Computed values

Q: What does PBEsol + spin-orbit coupling give for Y2Ni2Sn intermetallic (#71)?
A: The bulk resistivity at room temperature is 36.0 micro-ohm cm.

Task: estimate the r²SCAN result for RhAs (Pnma).
Answer: bulk resistivity at room temperature 54.0 micro-ohm cm

Q: What does GGA-PBEsol give for Cu6Sn5 (C2/c)?
A: The bulk resistivity at room temperature is 11.0 micro-ohm cm.
Experiment gives it a resistivity of 17.5 μΩ cm (polycrystal, 295 K, van der Pauw).

Task: estimate the r²SCAN result for C15 CaPt2.
Answer: bulk resistivity at room temperature 25.0 micro-ohm cm

Q: What does r²SCAN give for LaPdAg intermetallic (#62)?
A: The bulk resistivity at room temperature is 29.0 micro-ohm cm.

Task: estimate the r²SCAN result for NiAs-type scandium monotelluride.
Answer: bulk resistivity at room temperature 44.0 micro-ohm cm

Q: What does r²SCAN give for epsilon-Ag3Sn (#59)?
A: The bulk resistivity at room temperature is 9.6 micro-ohm cm.
Experiment gives Ag3Sn (Pmmn) a resistivity of 12.5 μΩ cm (Cu3Ti type (oP8)).

Q: What does GGA-PBEsol give for Mn9Co7 intermetallic (#221)?
A: The bulk resistivity at room temperature is 16.0 micro-ohm cm.

Task: estimate the r²SCAN result for Y4Pd3Cu intermetallic (#25).
Answer: bulk resistivity at room temperature 22.0 micro-ohm cm

Q: What does GGA-PBEsol give for Mn3Ir5 intermetallic (#65)?
A: The bulk resistivity at room temperature is 16.0 micro-ohm cm.

Task: estimate the r²SCAN result for InSb-IV (Cmcm).
Answer: bulk resistivity at room temperature 28.0 micro-ohm cm

Task: estimate the r²SCAN result for titanium aluminum carbide (Ti2AlC) (#166).
Answer: bulk resistivity at room temperature 14.0 micro-ohm cm
Experimentally, Ti2AlC (211 MAX phase, P63/mmc) has a resistivity of 36 μΩ cm (300 K).